Calculated properties

DFT-PBEsol gives a neutral Au vacancy in Au4In5Sn3 (Fmm2) (24-atom cell) (remark: doubtful) a density of states within about 0.4 eV of the Fermi level of 0.360 states/eV per atom. r²SCAN+rVV10 predicts that Mn2ReCdGe2 (Cccm) has an energy of formation of 0.09 eV per atom. In the lab, HgIn2S4 (Fd-3m) shows a band gap of 2.0 eV (spinel, 300 K, direct, optical). M05-2X gives HgIn2S4 thiospinel a computed widest gap near the Fermi level of 3.866 eV and a computed gap between filled and empty levels of 3.866 eV. DFT-r2SCAN predicts that ScCuIn (P6_3/mmc) has a lattice constant a of 4.499 Å and a lattice constant c of 6.399 Å. DFT-r2SCAN predicts that the point defect Cs_K in K2LiNiF6 (Fm-3m) (on 1 of 6 sublattice sites) (remark: doubtful: the cell isn't fully relaxed) has a density of states within about 0.4 eV of the Fermi level of 0.152 states/eV per atom, a spin polarisation near the Fermi level of 19.68 %, a net spin moment of the cell of 4.239 μB and a largest spin moment on one atom of 2.066 μB. DFT-HSE06 gives the (101) surface of Ta5Mo4Ni (P4/mmm) (9.4 Å film) a work function of 3.51 eV. optB88-vdW gives a vanadium atom occupying a Ta lattice site in TaSnPtS6 (P1) (on 1 of 4 sublattice sites) (remark: doubtful: it includes the strain energy of another functional's geometry) a substitution energy of -0.06 eV. PET-OMat-S (machine-learned potential) gives LaPdIn4 (Cmcm) a shear modulus (Hill average) of 27.40 GPa, a Young's modulus (Hill average) of 71.85 GPa, a Poisson's ratio (Hill average) of 0.311, a longitudinal speed of sound in a polycrystal of 3.558 km/s, a transverse speed of sound in a polycrystal of 1.863 km/s and an elastic Debye temperature of 213.0 K. HSE03 predicts that the point defect O_i[0] in Ag12CuIn3 (P4/mmm) (periodic cell with 32 atoms) has a density of states within about 0.4 eV of the Fermi level of 0.266 states/eV per atom. DFT (LDA) predicts that the (001) surface of ScIrAl2 (Cmcm) (3.5 Å thick) (remark: doubtful: it includes the strain energy of another functional's geometry) has a surface energy of 2.06 J/m². DFT-PBEsol predicts that the point defect C_B (4-fold site) in α-KB3H8 (on 1 of 12 sublattice sites) (remark: doubtful) has a computed widest gap near the Fermi level of 3.214 eV. optB88-vdW gives the (001) surface of ZrPdIn2 (Cmcm) (10.4 Å film) a computed band gap of 0.00 eV. vdW-DF-cx predicts that the point defect Re_Zr in polar orthorhombic ZrO2 (on 1 of 8 sublattice sites) has a net spin moment of the cell of 3 μB. DFT-r2SCAN predicts that the point defect Zn_Al (next to 4 Sb) in In4Al3As2Sb5 (Cm) (on 1 of 9 sublattice sites) has a lattice constant a of 7.638 Å, a lattice constant b of 4.411 Å, a lattice constant c of 25.54 Å, a mean distance from the doped site to its 4 nearest neighbours of 2.648 Å and a change in volume per atom of -0.547 %. DFT-PBEsol gives the (110) surface of La2CoPtGe4 (Amm2) (7.6 Å film) a density of states within about 0.2 eV of the Fermi level of 0.658 states/eV per atom, a spin polarisation near the Fermi level of -8.83 % and a largest spin moment on one atom of 0.684 μB. DFT-r2SCAN predicts that the (001) surface of FePTe (P21/c) (5.5 Å film) has a surface energy of 0.88 J/m². DFT-r2SCAN predicts that the (11-20) surface of LaYSeS (R3m) (4.0 Å thick) has a mean distance to the nearest neighbour of 2.684 Å, a distance between the film's outermost nuclei of 2.795 Å and a shortest distance between two atoms of 2.602 Å. DFT-r2SCAN predicts that Ca3Rh (Pnma) has an energy of formation of -0.31 eV per atom. DFT-r2SCAN gives SrCa3Ag4 (P4/mmm) a density of 5.057 g/cm³, a mean distance to the nearest neighbour of 3.210 Å, a lattice constant a of 5.310 Å, a lattice constant c of 7.445 Å and a mean distance from Ag to its 14 nearest neighbours of 3.458 Å. DFT-PBEsol predicts that a (11-20) surface slab of InAu2SbBi2 (~9 Å thick, indexed on the ordered crystal's axes, outermost In replaced by Ag) has a work function of 4.25 eV. DFT-HSE06 gives the (010) surface of Fe4ZnGa (C2/m) (8.1 Å thick) a work function of 4.61 eV. DFT-r2SCAN gives Ni2Cu7 (P-31m) a density of states within about 0.4 eV of the Fermi level of 0.543 states/eV per atom. OFR2 gives Hf substituting for Y in LaYRu2Zn (Cm) (1 in 6) a density of states within about 0.4 eV of the Fermi level of 0.773 states/eV per atom. DFT-r2SCAN gives a neutral Te-on-Cr antisite in SnCr2Te4 (I41/amd) (28-atom cell) a net spin moment of the cell of 22 μB and a largest spin moment on one atom of 3.525 μB. r²SCAN+rVV10 gives the (11-20) surface of MgPb2S2Se (P3m1) (6.1 Å thick) (remark: doubtful: it includes the strain energy of another functional's geometry) a surface energy of 0.69 J/m². DFT-HSE06 predicts that the (110) surface of ScIrGa2 (Cmcm) (7.7 Å thick) has a computed band gap of 0.00 eV. MACE-MPA-0 (machine-learned potential) gives Au5Zn2Ga2 (C2/m) a shear modulus (Hill average) of 14.30 GPa, a Young's modulus (Hill average) of 40.49 GPa, a Poisson's ratio (Hill average) of 0.416, a longitudinal speed of sound in a polycrystal of 2.805 km/s, a transverse speed of sound in a polycrystal of 1.064 km/s and an elastic Debye temperature of 136.3 K. As measured, undoped Ga2Se3 (Cc) has a band gap of 2.28 eV (optical absorption edge). OFR2 gives the point defect Cd_Ga (site 2 of 2) in monoclinic Ga2Se3 (on 1 of 20 sublattice sites) (remark: doubtful: the moment doesn't fit the electron count, so bands are partly filled on this k-mesh) a computed widest gap near the Fermi level of 1.197 eV and a computed gap between filled and empty levels of 0.000 eV. DFT-HSE06 gives the (010) surface of Ca2SnSe4 (Pbam) (17.5 Å thick) an electron affinity of 4.42 eV. HISS gives YWO4 (C2/c) a density of states within about 0.4 eV of the Fermi level of 0.188 states/eV per atom. DFT-PBEsol predicts that the (11-20) surface of NaBeP (P6_3/mmc) (9.2 Å thick) has a surface energy of 1.05 J/m². DFT-r2SCAN predicts that the point defect V_W[0] in a sheet of WMoSeTe3 (periodic cell with 36 atoms) (remark: doubtful) has a work function of 4.79 eV.